Computed values

crystal & space group & measured & theory & cell volume per atom [Å^3/atom] \\
\hline
Ge2N2O & Cmc2_1 & volume = 13.68 Å³/atom (diffraction) & DFT-PBEsol & 13.9 \\
ZrGe2SiO8 & C2 & - & SevenNet-l3i5 (machine-learned potential) & 18.6 \\